{"compound": "SrNb₂Si₂C", "space_group": "P4/mmm", "method": "GGA-PBEsol", "bulk resistivity × MFP, basal plane [10⁻¹⁶ Ω m²]": 17.64, "ρ × λ parallel to the c axis [10⁻¹⁶ Ω m²]": 36.47, "ν_VRH": 0.248, "polycrystalline longitudinal sound velocity [km s⁻¹]": 6.798, "speed of sound (shear waves, polycrystal) [km s⁻¹]": 3.936, "Debye temperature from elastic constants [K]": 499.9}
{"compound": "InSbSeTe₂", "space_group": "C2/m", "method": "HSE06+D3(BJ)", "calculated band-gap energy [eV]": 0.15}
{"compound": "N", "space_group": "C2/c", "system": "at 2 GPa", "method": "HSE06+D3(BJ)", "calculated smallest direct gap [eV]": 9.355, "observed": "N2 (Pa-3): optical gap 8.5 eV (film, 6 K, VUV absorption)"}
{"compound": "CdHgSe2", "space_group": "Cm", "method": "LDA", "atomic volume [A^3/atom]": 27.2}
{"compound": "SrSc₂O₄", "space_group": "C2/m", "method": "r²SCAN+D3(BJ)", "atomic volume [A^3/atom]": 13.9}
{"compound": "Ta3Ag2", "space_group": "Fmmm", "method": "SOGGA", "D(E) averaged from about 0.4 eV below to about 0.4 eV above EF [states/eV per atom]": 0.581}
{"compound": "Zr4NiPd", "space_group": "P4/mmm", "method": "EAM (force field)", "elastic stiffness coefficient c44 [GPa]": 65.97, "ν_VRH": 0.370, "polycrystalline longitudinal sound velocity [km s⁻¹]": 4.670, "speed of sound (shear waves, polycrystal) [km s⁻¹]": 2.123, "Debye temperature from elastic constants [K]": 264.7}
{"compound": "CsRbAgSb", "space_group": "Ama2", "system": "+1.5% biaxial strain in the (001) plane", "method": "r²SCAN", "maximum distance from Ag to its first-shell neighbors [angstrom]": 2.708, "out-of-plane strain ε⊥ for the (001) orientation [%]": -0.676}
{"compound": "MgFeGa", "space_group": "I4mm", "method": "r²SCAN", "remark": "not the ground state; doubtful", "formation enthalpy [eV per atom]": 0.08}
{"compound": "SrCa3Cu2", "space_group": "P4mm", "method": "GGA-PBEsol", "calculated band-gap energy [eV]": 0.00}
{"compound": "In4Al2AsPSb4", "space_group": "C2", "system": "at 2 GPa", "method": "GGA-PBEsol", "atomic volume [A^3/atom]": 28.8}
{"compound": "TiSiC₂", "space_group": "P3m1", "system": "at 12 GPa", "method": "r²SCAN", "(V − V0)/V0 [%]": -5.825}
{"compound": "InGa₃As₄", "space_group": "P4̄3m", "method": "SCAN", "atomic volume [A^3/atom]": 24.1}
{"compound": "Ir₄Ni₂AlIn₅", "space_group": "I4/mmm", "method": "MACE-MPA-0 (machine-learned potential)", "remark": "without LO-TO splitting", "highest optical phonon frequency at Γ [cm-1]": 243}
{"compound": "Hf₃Te₂", "space_group": "I4/mmm", "method": "HSE06+D3(BJ)", "atomic volume [A^3/atom]": 22.8}
{"compound": "Pb2Cd2S3Se", "space_group": "R-3m", "method": "rev-vdW-DF2", "calculated band-gap energy [eV]": 0.59}